Computed values

calcium ruthenium oxide (Ca2RuO4) (#64), at a pressure of 8 GPa
functional: MACE-MPA-0 (machine-learned potential)
volume: 12.1 Å3/atom
experiment: Ca2RuO4 (Pbca) at ambient pressure: volume = 12.69 Å³/atom (diffraction)

Cd3Se3Te2Zn2 (#8), -2.25% [100] uniaxial strain
functional: PBEsol
volume: 27.6 Å3/atom